We ran HSE06@PBE on the (11-20) facet of trigonal yttrium oxysulfide (5.6 Å thick) and found that its electron affinity is 1.73 eV.

We ran RPBE on the (100) facet of orthorhombic ordered Sn0.25Si0.75 (Pmma) (hydrogen-terminated film, 4.0 Å thick) and found that its electron affinity is 3.05 eV.

We ran BLYP on the (010) facet of orthorhombic niobium pentoxide (Nb2O5) (Pmmn) (6.4 Å thick) and found that its electron affinity is 3.69 eV. When Nb2O5 (phase not stated) is measured, the electron affinity is 4.25 eV.

We ran r²SCAN+D3(BJ) on an ultrathin sheet of I-copper tungsten sulfide (layer count 2) and found that its electron affinity is 4.14 eV.

When an ultrathin sheet of rhombohedral Ti2N2ClBr (R3m) (layer count 3) is calculated with PBE+D3(BJ) (remark: doubtful), the electron affinity is 5.16 eV.

When the (010) surface of GeSi2 (Imm2) (5.9 Å film, hydrogen-capped) is calculated with GGA-PBE, the electron affinity is 3.35 eV.

We ran GGA-PBEsol on the (11-20) facet of trigonal HgCd2S2Se (P3m1) (8.4 Å thick) and found that its electron affinity is 4.51 eV.

We ran GGA-PBEsol on the (11-20) surface of wurtzite MgO (P63mc) (9.9 Å film) and found that its electron affinity is 2.58 eV. In the lab, MgO (rocksalt, Fm-3m) shows an electron affinity of 0.85 eV (300 K).

When the (11-20) facet of rhombohedral GaAlO3 (R3c) (9.9 Å thick) is calculated with HSE06@PBE, the electron affinity is 4.63 eV.

When the (110) surface of zircon-type LuPO4 (I41/amd) (4.8 Å film) is calculated with r2SCAN meta-GGA, the electron affinity is 2.88 eV.

We ran PBE0@PBE on the (010) facet of orthorhombic ordered Si0.5Ge0.5 (Ama2) (hydrogen-terminated film, 22.2 Å thick) and found that its electron affinity is 3.29 eV.

We ran DFT-LDA on the (010) facet of ferroelectric orthorhombic hafnium oxide (15.1 Å thick) and found that its electron affinity is 4.07 eV. Measurements on HfO2 (phase not stated) find an electron affinity of 2.5 eV.

We ran GGA-PBEsol on the (010) facet of monoclinic SnGe2Se3 (Cm) (6.0 Å thick) and found that its electron affinity is 4.06 eV.

When a sheet of 1T-HfSe2 (P-3m1) (2 layers) is calculated with GGA-PBE, the electron affinity is 5.08 eV.

When the (110) surface of zinc-blende InP (F-43m) (4.2 Å film) is calculated with GGA-PBEsol, the electron affinity is 3.70 eV. Measurements on the (110) surface of InP (F-43m) find an electron affinity of 4.4 eV ((110) face, derived from the photoelectric threshold).

When an ultrathin sheet of ScSb3Se2Te4 is calculated with r2SCAN meta-GGA (remark: doubtful), the electron affinity is 3.96 eV.

We ran GGA-PBE on the (100) facet of tetragonal Na3BiO4 (I-42m) (7.9 Å thick) and found that its electron affinity is 5.21 eV.

When the (110) facet of tetragonal tin disulfide (SnS2) (I-42d) (9.7 Å thick) is calculated with r2SCAN meta-GGA, the electron affinity is 4.80 eV. Experiment gives SnS2 (P-3m1) an electron affinity of 4.16 eV (single crystal, 300 K, slight surface contamination, possible band bending, XPS and IPES).

When the (11-20) surface of wurtzite ZnS (P63mc) (3.8 Å film) is calculated with HSE06@PBE, the electron affinity is 2.85 eV. In the lab, ZnS (zincblende, F-43m) shows an electron affinity of 3.9 eV.

We ran GGA-PBEsol on a sheet of HfSSe (R3m) (1 layer) and found that its electron affinity is 5.82 eV.

When the (11-20) facet of trigonal calcium nitride hydride (Ca2NH) (P-3m1) (7.0 Å thick) is calculated with HSE06 hybrid DFT, the electron affinity is 1.43 eV.

We ran HSE06 hybrid DFT on the (010) facet of monoclinic In4AlP3Sb2 (Cm) (8.5 Å thick) and found that its electron affinity is 3.73 eV.

When the (001) surface of HfSnO4 (P21/c) (10.7 Å film) is calculated with GGA-PBEsol, the electron affinity is 4.36 eV.

We ran revTPSS on an ultrathin sheet of Mg4CaZnCl12 and found that its electron affinity is 2.97 eV.